Within r²SCAN, Sr2GeO2Te2 [C2/m] is found to have a volume of 23.3 Å³ per atom.
Within HSE06+D3, monoclinic benzene (C6H6) (P = 1.5 GPa) is found to have a volume of 8.5 Å³ per atom. Measurements on C6H6 (P21/c) at ambient pressure find a volume of 8.58 Å³/atom (296 K, diffraction).
RaCaScBiO6 [F-43m] was studied in HSE06, where its volume equals 14.4 Å³ per atom.
Ga3AlSe2S2 [P3m1] was studied in SevenNet-l3i5+D3(BJ) (machine-learned potential), where its volume equals 23.2 Å³ per atom.
WO3 [P-421m] (-1.6% uniaxial strain along [001]) was studied in PET-OMat-S (machine-learned potential) (remark: doubtful), where its volume equals 14.2 Å³ per atom. Measurements on unstrained WO3 (P21/c) find a volume of 13.22 Å³/atom (diffraction).
Ba2Pb4HfO8 [I4/mmm] (P = 6 GPa) was studied in SG4, where its volume equals 17.5 Å³ per atom.
Ba4BiTe2I [I4/mmm] was studied in PBEsol, where its volume equals 43.1 Å³ per atom.
Within HSEsol, Nb2C [P-3m1] (+2% biaxial strain in the (11-20) plane) is found to have a volume of 14.1 Å³ per atom.
Within r²SCAN, LiHg2TlS4 [I-42m] is found to have a volume of 25.1 Å³ per atom.
Within HSE06, Rb2InAsBr6 [R-3] is found to have a volume of 36.6 Å³ per atom.
Within AM05, 2H delafossite CuAlO2 is found to have a volume of 10.0 Å³ per atom. Measurements on it find a volume of 9.99 Å³/atom (diffraction).
Hf4Fe3Rh [P4/mmm] was studied in HSE06 (remark: doubtful), where its volume equals 17.2 Å³ per atom.